Simulation summary

Formula  Symmetry  System  Theory  Remark  Result  experiment
Hf6MnSn2  P-62m  neutral Hf vacancy (13-fold site), 27-atom cell  rVV10  doubtful: the average over energy may be far from the value at the Fermi level itself, and can even change the other way  density of states within about 0.4 eV of the Fermi energy 0.892 states/eV per atom  -
Ir3Co(11-20) slab  P-6m2  4.0 Å thick film  optB88-vdW  -  density of states within about 0.2 eV of the Fermi energy 1.932 states/eV per atom; degree of spin polarisation around E_F -12.55 %; largest atomic spin magnetic moment 1.755 μ_B  -
Y2CF2(11-20) slab  P-3m1  10.9 Å thick film  r2SCAN+D3(BJ)  -  surface formation energy 1.77 J/m^2  -
InGa4AsSb4  R3m  (11-20) surface, 4.3 Å film  LDA  -  CBM depth below vacuum 3.90 eV  -
Y5Zn  P4/mmm  -  PBEsol  without LO-TO splitting  highest optical phonon frequency at Γ 148 cm^-1  -
SrZn2Al5  Immm  Ga replacing Al (7-fold site), 1 in every 20 substituted  optB88-vdW  doubtful: it includes the strain energy of another functional's geometry  energy of substitution -0.01 eV  -
Sc6SiSe3S2  C2/m  -  HSE06  doubtful: it includes the strain energy of another functional's geometry  formation energy per atom -1.75 eV atom⁻¹  -
HfZr2Rh2NiAl3  Cm  -  GAM  -  density of states within about 0.4 eV of the Fermi energy 0.598 states/eV per atom  -
La3Au2Si4  C2/m  -  optB88-vdW  doubtful: it includes the strain energy of another functional's geometry  formation energy per atom -0.79 eV atom⁻¹  -
PdNiF6  R-3  (10-10) surface, 7.1 Å film  BEEF-vdW  doubtful: it includes the strain energy of another functional's geometry  surface formation energy 0.90 J/m^2  -
BaNi2Si(11-20) slab  P63/mmc  10.0 Å thick film  PBEsol  -  WF 2.94 eV  -
LiO3  Imm2  -  r²SCAN  -  average volume per atom 9.3 Å³/atom  volume = 9.78 Å³/atom (diffraction)